First-principles data

formula & space group & case & observed & method & remark & result \\
\hline
ScAlN2 & I41/amd & (001) surface, 4.2 Å film & - & LAK & - & electron affinity 2.38 eV \\
CdI2-type titanium ditelluride & - & freestanding sheet, 2 layers & - & PBE+D3(BJ) & - & density of states within about 0.2 eV of the Fermi level 0.471 states/eV per atom \\
(11$\bar{2}$0) Al$_2$ScP$_3$ surface & #187 & 7.2 Å film & - & DFT-PBEsol & - & work function 4.85 eV \\
magnesium metagermanate & #8 & - & - & DFT-PBEsol & - & lattice constant a 12.45 Å; lattice constant b 2.977 Å; lattice constant c 6.018 Å; β of the conventional cell 104.0 ° \\
(11$\bar{2}$0) Ge$_3$C surface & #156 & 7.3 Å film & - & DFT (LDA) & - & electron affinity 4.23 eV \\
PtNiSi2 & Pmc21 & (010) surface, 11.7 Å film & - & DFT-PBE & - & mean distance to the nearest neighbour 2.335 Å; distance between the film's outermost nuclei 10.41 Å; shortest distance between two atoms 2.285 Å \\
TiSi & Cmmm & - & TiSi (orthorhombic, Pnma): density 4.32 g/cm³ (theoretical density) & DFT-PBEsol & - & lattice constant a 3.615 Å; lattice constant b 4.126 Å; lattice constant c 3.785 Å; density 4.468 g/cm³; mean distance to the nearest neighbour 2.617 Å; shortest distance between two atoms 2.617 Å \\
Au$_3$Pt$_5$ & #139 & - & - & AM05 & - & density of states within about 0.4 eV of the Fermi level 0.926 states/eV per atom \\
(010) TiNb$_2$HfC$_4$ surface & #12 & 7.9 Å film & - & DFT-PBEsol & - & surface energy 3.59 J/m2 \\
GaCaSr$_3$LiAs$_4$ & #8 & - & - & DFT-PBE & - & energy of formation -1.01 eV/atom \\
LaSbOSe$_2$ & #129 & - & - & DFT-PBE & - & lowest optical phonon at the zone centre (negative if imaginary) -106.9 cm⁻¹ \\
zinc selenide & - & (110) slab, about 8 Å thick, with O for the outermost Se & - & revPBE & - & electron affinity 4.64 eV \\
tetragonal copper(I) tetraiodomercurate(II) & - & - & volume 32.45 Å³/atom (diffraction) & MACE-MPA-0 (machine-learned potential) & - & volume 35.4 Å³/atom \\
bismuth niobate & #13 & - & - & DFT-PBE & - & hole mass (harmonic mean over directions) 0.876 m_e; shear modulus (Hill average) 46.17 GPa; Young's modulus (Hill average) 121.0 GPa; Poisson's ratio (Hill average) 0.310; longitudinal speed of sound in a polycrystal 4.751 km/s \\
Al$_2$Ga$_3$P$_3$As$_2$ & #8 & - & - & PET-OMat-S (machine-learned potential) & - & bulk modulus 71 GPa \\
NiPtCoMn & #25 & - & - & DFT-PBEsol & - & density of states within about 0.2 eV of the Fermi level 1.129 states/eV per atom; mean Fermi velocity 2.309 10⁵ m/s; spin polarisation near the Fermi level -13.64 %; largest spin moment on one atom 3.096 μB \\
Mo2Cr & I4/mmm & (110) surface, 6.5 Å film & - & rVV10 & doubtful: it includes the strain energy of another functional's geometry & surface energy 3.08 J/m2 \\
barium calcium tungstate & #87 & substitutional K impurity at the Ba site (K$_{Ba}$), 1 in 6 & undoped Ba2CaWO6 (I4/m): band gap 3.6 eV (powder, diffuse reflectance) & DFT-PBEsol & - & calculated widest gap near the Fermi level 2.962 eV; calculated gap between filled and empty levels 0.000 eV \\
ruthenium aluminide & - & (110) slab, about 12 Å thick & - & DFT (r2SCAN) & - & work function 4.75 eV \\
(10$\bar{1}$0) CdPbTe$_2$ surface & #166 & 6.5 Å film & - & DFT-PBE & - & surface energy 0.20 J/m2 \\
(11$\bar{2}$0) NiCoFe surface & #156 & 6.2 Å film & - & EAM (force field) & - & surface energy 2.03 J/m2 \\
trigonal Cs3Sb2Br9 & P-3m1 & Ge substituting for Sb, 1 in 4 & - & PBE+D3(BJ) & doubtful: the moment doesn't fit the electron count, so bands are partly filled on this k-mesh & net spin moment of the cell 0.557 μB; largest spin moment on one atom 0.085 μB \\
W$_2$SSe$_3$ & #12 & - & - & HSE06@PBE & - & calculated smallest direct gap 1.847 eV \\
(11$\bar{2}$0) wurtzite zinc sulfide surface & #186 & 3.8 Å film & - & vdW-DF2 & - & surface energy 0.42 J/m2 \\